SiSn (space group P63mc) was studied in B3LYP, where its calculated minimum direct band gap equals 1.345 eV.
Within ωB97X, NaLiZnTe2 (space group P3m1) (+3% biaxial strain in the (0001) plane) is found to have a calculated minimum direct band gap of 5.597 eV.
Pb2BiTaO6 (space group C2/m) (-3% biaxial strain in the (100) plane, other dimensions held) was studied in HSE06@PBE, where its calculated minimum direct band gap equals 3.132 eV.
monoclinic C₁₀H₁₀Br₄N₂Pt (space group #12) was studied in evGW0@r2SCAN, where its calculated minimum direct band gap equals 2.872 eV.
Within GW (G0W0 from r2SCAN), hexagonal La₃MnAlS₇ (space group #173) (AFM, alternating (0001) planes) is found to have a calculated minimum direct band gap of 3.370 eV.
Within GW (G0W0 from r2SCAN), orthorhombic In₆P₄SbAs (space group #21) is found to have a calculated minimum direct band gap of 0.717 eV.
Within mBJ, trigonal RaSb₂O₆ (space group #162) (under biaxial strain of +3% in the (0001) plane, other dimensions fixed) is found to have a calculated minimum direct band gap of 4.106 eV.
triclinic Nb₃VO₁₀ (space group #1) was studied in HSE06, where its calculated minimum direct band gap equals 3.538 eV.
Within HSE06+D3, triclinic C₉H₁₁NS₃ (space group #1) is found to have a calculated minimum direct band gap of 3.958 eV and a hole conductivity effective mass (directional harmonic mean) of 3.382 m_0.
orthorhombic TiSnO₄ (space group #19) (with the lattice vectors of TiVO₄) was studied in HSEsol, where its calculated minimum direct band gap equals 4.654 eV.
Mg2SO4 (space group P2/c) was studied in r2SCAN, where its calculated minimum direct band gap equals 1.418 eV.
Within HSE06+D3, C5H3I2N (space group Fmm2) is found to have a calculated minimum direct band gap of 4.531 eV and a hole conductivity effective mass (directional harmonic mean) of 1.103 m_0.
Within r2SCAN, monoclinic LiSnCl₃ (space group #6) is found to have a calculated minimum direct band gap of 3.773 eV.
YIn2AlN4 (space group I4/mmm) was studied in PBEsol, where its calculated minimum direct band gap equals 0.717 eV.
Within HSE06+D3, Al4Se4BrClI2 (space group P1) is found to have a calculated minimum direct band gap of 2.880 eV.
C6H8Tl2O4 (space group P-1) was studied in rVV10, where its calculated minimum direct band gap equals 3.041 eV.
monoclinic ScCuSSe (space group #12) was studied in PBEsol, where its calculated minimum direct band gap equals 0.788 eV.
orthorhombic YbI₂ (space group #58) (shear strain of +5.4% between the [001] and [100] directions) was studied in HSE06 (remark: doubtful: two programs disagree under PBEsol; 4f levels left out), where its calculated minimum direct band gap equals 4.634 eV.
Within TASK, scheelite-type BaWO₄ (-1% equibiaxial strain in (100)) is found to have a calculated minimum direct band gap of 5.884 eV.
Within HSE06, orthorhombic CsGaTe₂ (space group #40) is found to have a calculated minimum direct band gap of 2.338 eV.
Within RS-DDH, tetragonal Mg₂GeTe₄ (space group #121) (with the lattice vectors of Mg₂SiTe₄) is found to have a calculated minimum direct band gap of 2.309 eV.
Within PBEsol, tetragonal LaLuAl₂O₆ (space group #123) (under 12 GPa pressure) is found to have a calculated minimum direct band gap of 3.641 eV.
Within GW (G0W0 from PBE), rhombohedral YVNi₂Sn₂ (space group #160) is found to have a calculated minimum direct band gap of 1.026 eV.
Within GW (G0W0 from r2SCAN), tetragonal Na₂H₄ScO₄Cl (space group #129) (with the lattice vectors of Na₂H₄AlO₄Cl) is found to have a calculated minimum direct band gap of 7.379 eV.
cubic He (space group #225) was studied in DD-r2SCANH, where its calculated minimum direct band gap equals 29.02 eV.
Within HSE06+D3(BJ), triclinic C₇H₁₀O₅ (space group #1) (under 3 GPa pressure) is found to have a calculated minimum direct band gap of 6.608 eV.
monoclinic Li₈Se₃SO₁₆ (space group #3) was studied in evGW0@PBEsol, where its calculated minimum direct band gap equals 7.769 eV and its median optical excitation energy equals 14.74 eV.
monoclinic MgSnN₂O₈ (space group #12) was studied in PBEsol, where its calculated minimum direct band gap equals 2.090 eV.
Within r2SCAN, tetragonal Hf₂OsPdP₂ (space group #115) is found to have a calculated minimum direct band gap of 0.646 eV.
Within SCAN+rVV10, trigonal MgGeZnSe₃ (space group #156) (under 1.5 GPa pressure) (remark: doubtful: the gap is so narrow that the bands may be crossed or inverted) is found to have a calculated minimum direct band gap of 1.282 eV.
Within mTASK, monoclinic BaSbO₃ (space group #12) is found to have a calculated minimum direct band gap of 2.396 eV. Experiment gives BaSbO3 (breathing-distorted cubic perovskite, Fm-3m) a smallest direct gap of 2.54 eV (powder, 300 K, diffuse reflectance spectroscopy).
BeO (space group F-43m) was studied in GW (G0W0 from PBE), where its calculated minimum direct band gap equals 10.33 eV. As measured, BeO (P63mc) has a band gap of 10.6 eV.